DFT results

Measurements on ThSe2 (Pnma) find a volume of 25.41 Å³/atom (diffraction). We ran r2SCAN on thorium diselenide (Pnma) and found that its volume is 25.8 Å³/atom.
When Al₂Ga₃InN₆ (P4̄m2) (ε_biax = +1.5% in the (001) plane) is calculated with PBE (remark: without LO-TO splitting), the highest zone-center phonon frequency is 728 cm-1.
We ran PBE on W2CoNi (Pmmm) and found that its lattice constant a is 2.670 Å, its lattice constant b is 3.733 Å, its lattice constant c is 5.329 Å, its density is 15.18 g/cm³, its mean distance to the nearest neighbour is 2.645 Å and its shortest distance from Co to its first shell of neighbours is 2.646 Å.
As measured, PbTiO3 (P4mm) has a volume of 12.63 Å³/atom (diffraction). When cubic PTO (Pm3̄m) is calculated with SCAN, the volume is 12.1 Å³/atom.
We ran r²SCAN+SOC on yttrium platinum antimonide (F4̄3m) (ε_biax = +2% in the (001) plane) and found that its energy relative to the unstrained cell is 10.97 meV/atom and its mean in-plane stress, positive in tension is 3.571 GPa.
Experiment gives PdSb (P63/mmc) a volume of 20.10 Å³/atom (diffraction). When PdSb (F-43m) is calculated with r2SCAN, the volume is 26.4 Å³/atom.
We ran PBEsol on AlGa₅P₆ (Cm) (remark: doubtful) and found that its mean electron effective mass is 0.34 m_e.
When Ni₂CoMn (Pmmm) (uniaxial strain ∥ [010]: +0.75%) is calculated with BLYP, the net magnetic moment is 1.53 μB/atom.
We ran PBEsol on Nb₂Ta₂Si₃Ge (Pm) (ε_biax = -1.5% in the (001) plane) and found that its calculated band gap is 0.00 eV.
We ran PBE on an atomically thin sheet of manganese thiogallate and found that its net magnetic moment is 0.63 μB/atom.
We ran PBEsol on InNa₅Se₂S₂ (P2₁) (uniaxially strained by +1% along [001], zero transverse strain) and found that its mean distance to the nearest neighbour is 2.666 Å, its shortest distance from Na to its first shell of neighbours is 2.724 Å and its longest distance from Na to its first shell of neighbours is 3.731 Å.
When a sheet of PdTiMoSe6 (-2.4% biaxial strain in its plane) is calculated with vdW-DF-cx (remark: doubtful), the work function is 5.15 eV.
We ran PBE on Co₃MnLi₄O₈ (R3̄m) (ε_biax = -2% in the (0001) plane) and found that its largest spin moment on one atom is 1.938 μB, its energy relative to the unstrained cell is 8.253 meV/atom and its mean in-plane stress, positive in tension is -8.076 GPa.
When PbHgGd (P6₃/mmc) is calculated with PBE, the formation energy is -0.34 eV/atom.
We ran PBEsol on Zr₃CN (R3̄) (ε_biax = -3% in the (0001) plane) and found that its density of states within about 0.2 eV of the Fermi level is 0.669 states/eV per atom, its energy relative to the unstrained cell is 33.38 meV/atom and its mean in-plane stress, positive in tension is -12.57 GPa.
We ran PBEsol on V₃Al₃N₈ (Pm) (ε_biax = +0.5% in the (100) plane) and found that its lattice constant a is 7.470 Å, its lattice constant b is 3.192 Å, its lattice constant c is 7.830 Å, its density is 3.474 g/cm³, its mean distance to the nearest neighbour is 1.804 Å and its shortest distance from V to its first shell of neighbours is 1.713 Å.
We ran PBEsol on rock-salt YSe (Fm-3m) (-3% biaxial strain in the (001) plane) and found that its density is 6.415 g/cm³, its mean distance to the nearest neighbour is 2.757 Å, its shortest distance from Y to its first shell of neighbours is 2.757 Å, its longest distance from Y to its first shell of neighbours is 2.859 Å and its strain normal to the (001) plane is 0.588 %.
Measurements on PbZrO3 (Pbam) find a volume of 14.27 Å³/atom (100 K, diffraction). When orthorhombic perovskite PZO (Pbam) is calculated with SevenNet-0 (machine-learned potential), the volume is 14.9 Å³/atom.
When an atomically thin sheet of antimony triiodide (biaxial strain ε_∥ = -1.6%) is calculated with LDA, the ionization energy is 5.97 eV.
We ran WC on an atomically thin sheet of Sc₂SeTe₂ (+2.4% in-plane uniaxial strain perpendicular to the shortest lattice vector) and found that its calculated smallest direct gap is 0.943 eV.
When In₂GdLu (Fm3̄m) is calculated with PBE, the mean Fermi velocity is 4.217 10⁵ m/s, the shear modulus (Hill average) is 20.76 GPa, the Young's modulus (Hill average) is 55.26 GPa, the elastic constant C11 is 62.48 GPa, the elastic constant C12 is 50.36 GPa and the elastic constant C44 is 44.22 GPa.
When SnY₂SiO₇ (Cm) (in the Y₂GeSiO₇ lattice) is calculated with PBE, the hole mass (harmonic mean over directions) is 3.579 m_e.
When VRbF₃ (P6₃/mmc) is calculated with PBE, the mean electron effective mass is 0.60 m_e.
We ran LDA on low cristobalite (silicon dioxide) ([001], [100] shear strain component = +2.25%) and found that its mean distance to the nearest neighbour is 1.612 Å, its shortest distance from Si to its first shell of neighbours is 1.610 Å and its longest distance from Si to its first shell of neighbours is 1.618 Å.
When In3GaTe4 (I-42m) is calculated with PET-MAD-S 1.6 (machine-learned potential), the volume is 32.0 Å³/atom.
When Cu₃Pt (R3̄m) (in the CoCu₃ lattice) is calculated with PBE, the density of states within about 0.2 eV of the Fermi level is 0.298 states/eV per atom and the mean Fermi velocity is 9.408 10⁵ m/s.
When anti-Ruddlesden-Popper Sr₄Sb₂O is calculated with LAK (remark: doubtful: it includes the strain energy of another functional's geometry), the formation energy is -1.71 eV/atom.
We ran PET-OMat-S (machine-learned potential) on Ni₃Co₄Mn (P4̄m2) (ε_biax = +3% in the (100) plane) and found that its energy relative to the unstrained cell is 11.67 meV/atom and its mean in-plane stress, positive in tension is 5.162 GPa.
When cubic Laves phase LuAl2 (Fd-3m) is calculated with r2SCAN, the lowest optical phonon at the zone centre (negative if imaginary) is 126.8 cm⁻¹.
We ran LDA on Cu₃IBr₂ (P3̄m1) (remark: without LO-TO splitting) and found that its highest zone-center phonon frequency is 145 cm-1.
When TiHf₆C₇ (R3̄m) is calculated with SevenNet-0 (machine-learned potential), the bulk modulus is 251 GPa.
When Ga₄NbSc (F222) is calculated with PET-OMAD-S (machine-learned potential), the lowest optical phonon at the zone centre (negative if imaginary) is 34.10 cm⁻¹.